Q: What does LDA give for a (11-20)-oriented surface of Al3In2P4As (space group R3m, No. 160) (thickness t = 8.0 Å)?
A: The conduction band minimum below the vacuum level is 4.22 eV.

Task: estimate the PBEsol result for a (110)-oriented surface of intermetallic TiCo2Al (space group P4/mmm, No. 123) (thickness t = 8.3 Å).
Answer: D(E) averaged from about 0.2 eV below to about 0.2 eV above EF 0.454 states/eV per atom

Task: estimate the revPBE result for Ga substituting for Ge in GeSi2C2Sn (space group I-4m2) (1 in 5) (remark: doubtful: it includes the strain energy of another functional's geometry).
Answer: substitution energy E_sub 0.29 eV

Task: estimate the PBE result for a (11-20)-oriented surface of ferroelectric lithium tantalate (space group R3c, No. 161) (thickness t = 5.1 Å).
Answer: ionization potential 6.32 eV

Task: estimate the r2SCAN+D3(BJ) result for ordered AlSe0.75S0.25 (space group P3m1, No. 156).
Answer: a 3.697 Å and lattice constant c 16.34 Å

Task: estimate the PET-OMat-S (machine-learned potential) result for PtPdSi (space group F-43m).
Answer: ΔHf -0.69 eV/atom

Q: What does PBEsol+D3(BJ) give for a (100)-oriented surface of AlIn2P2Sb (space group Imm2, No. 44) (thickness t = 10.5 Å)?
A: The calculated smallest valence-to-conduction band gap at the same k-point is 0.987 eV.

Task: estimate the PBEsol result for the neutral point defect V_Hf (next to 3 C) in Al2Hf4CN (space group P-3m1, No. 164) (32 atoms per supercell).
Answer: D(E) averaged from about 0.4 eV below to about 0.4 eV above EF 0.463 states/eV per atom

Q: What does PBEsol give for a (100)-oriented surface of iridium cobalt silicide IrCoSi2 (space group P21, No. 4) (thickness t = 9.1 Å)?
A: The work function is 4.85 eV.

Q: What does HSE06+D3(BJ) give for a (11-20)-oriented surface of ordered GaP0.2As0.8 (space group R3m, No. 160) (thickness t = 4.0 Å)?
A: The ionization potential is 5.74 eV.

Task: estimate the PBE result for a (100)-oriented surface of magnesium nickel phosphide MgNi2P (space group Pnma, No. 62) (thickness t = 6.4 Å) (remark: doubtful: it includes the strain energy of another functional's geometry).
Answer: surface energy 1.32 J/m^2

Task: estimate the PBE result for WRu (space group R-3m) (remark: doubtful: it includes the strain energy of another functional's geometry).
Answer: ΔHf 0.17 eV/atom

Q: What does PBE give for Al4SbPAs2 (space group Pm)?
A: The harmonic average of the effective mass of holes over crystal directions is 0.262 m₀, the isotropic shear modulus μ (Hill approximation) is 36.50 GPa, the Young's modulus (Voigt–Reuss–Hill average) is 92.08 GPa, the highest Γ-point phonon frequency of the simulation cell is 387.1 1/cm, the mixing energy relative to Al2PAs and Al2SbAs in the Pmc21 structure is 29.12 meV atom⁻¹ and the Poisson's ratio (Voigt–Reuss–Hill average) is 0.261.

Measurements on bulk NiAs2 (β, rammelsbergite, marcasite type, Pnnm) find a band gap of 0.05 eV (ceramic, thermal gap, approximate, from data at 400-500 K, resistivity vs temperature).
Task: estimate the PBEsol result for a (100)-oriented surface of marcasite-type nickel diarsenide (thickness t = 11.8 Å).
Answer: calculated bandgap energy 0.00 eV

Q: What does r2SCAN give for the point defect S_P (next to 3 Al and 1 P) in ordered Ga0.5Al0.5P (space group R3m, No. 160) (substituted fraction x = 1/14)?
A: The substitution energy E_sub is 0.15 eV.

Task: estimate the PBE0@PBE result for the indium gallium aluminum oxide In2GaAlO6 (space group R3, No. 146).
Answer: calculated bandgap energy 4.50 eV

Task: estimate the MACE-MPA-0 (machine-learned potential) result for the (100) surface of LaPd2As2 (space group I4/mmm) (8.7 Å film).
Answer: surface energy 0.95 J/m^2

As measured, Ru2FeSn (Fm-3m) has an ordered moment of 3.16 μB (for Fe, 15 K, neutron powder diffraction).
Q: What does PBEsol give for intermetallic Ru2FeSn (space group Fm-3m, No. 225)?
A: The D(E) averaged from about 0.2 eV below to about 0.2 eV above EF is 0.654 states/eV per atom, the mean Fermi speed is 3.414 10⁵ m/s, the DOS spin polarization near EF is 56.62 % and the highest spin moment of any atom is 3.066 μ_B.

Task: estimate the PBE result for δ-AuSn (space group P63/mmc).
Answer: D(E) averaged from about 0.2 eV below to about 0.2 eV above EF 0.317 states/eV per atom and mean Fermi speed 11.43 10⁵ m/s

Task: estimate the PBEsol result for V substituting for Si (next to 2 Si and 2 Sn) in Si2GeSn (space group Pmm2) (under -2.4% of biaxial strain in the (001) plane ({001} on the underlying tetragonal axes), 1 in 16) (remark: doubtful: it includes the strain energy of another functional's geometry).
Answer: substitution energy E_sub 2.51 eV

Q: What does PBEsol give for the point defect Pb_In in intermetallic KInSn (space group F-43m, No. 216) (substituted fraction x = 1/8)?
A: The a is 7.313 Å, the mean dopant-site bond length (CN = 4) is 3.218 Å and the ΔV/V (per-atom volumes) is 1.936 %.

Task: estimate the PBE result for intermetallic Pt3CuAl4 (space group R3, No. 146) (remark: doubtful).
Answer: D(E) averaged from about 0.4 eV below to about 0.4 eV above EF 0.220 states/eV per atom

Q: What does PW91 give for a (110)-oriented surface of intermetallic RuRhAgAl (space group F-43m, No. 216) (thickness t = 8.7 Å) (remark: doubtful: it includes the strain energy of another functional's geometry)?
A: The surface energy is 1.47 J/m^2.

Task: estimate the HSE06@PBE result for the neutral point defect V_O (site 1 of 4) in TaAsO5 (space group Pnma, No. 62) (28 atoms per supercell).
Answer: calculated largest Eg near the Fermi energy 4.021 eV and calculated electronic gap between occupied and empty levels 4.021 eV

As measured, CdTe (F-43m) has a volume of 34.01 Å³/atom (diffraction).
Task: estimate the r2SCAN+D4 result for zinc-blende CdTe (space group F-43m).
Answer: volume per atom 34.8 Å^3/atom

Q: What does PET-OMat-S (machine-learned potential) give for a (001)-oriented surface of monoclinic tricobalt tetraselenide (thickness t = 16.1 Å)?
A: The surface energy is 1.03 J/m^2.

Task: estimate the PBEsol result for a thin (10-10)-oriented layer of zirconium mononitride (about 11 Å thick, with arsenic in place of the outermost nitrogen).
Answer: work function 4.91 eV

Task: estimate the vdW-DF-cx result for FeCo2NiPd4 (space group Pm).
Answer: D(E) averaged from about 0.4 eV below to about 0.4 eV above EF 1.048 states/eV per atom, DOS spin polarization near EF -62.25 % and highest spin moment of any atom 2.974 μ_B

Q: What does MACE-MPA-0 (machine-learned potential) give for the neutral point defect V_Pd in intermetallic LaPdCu4 (space group R3m, No. 160) (supercell size: 24 atoms, reference: pure elements)?
A: The energy of formation is 1.51 eV.

In the lab, bulk RhGe (Pnma) shows a band gap of 0 eV (a metal, no gap).
Task: estimate the PBEsol result for a (001)-oriented surface of orthorhombic rhodium germanide (thickness t = 9.7 Å).
Answer: calculated bandgap energy 0.00 eV

Q: What does MACE-MPA-0 (machine-learned potential) give for CaMg3F8 (space group Pm-3m)?
A: The volume per atom is 11.2 Å^3/atom.

Task: estimate the HSE06@PBE result for a (010)-oriented surface of orthorhombic barium chloride (thickness t = 7.0 Å).
Answer: ionization potential 7.97 eV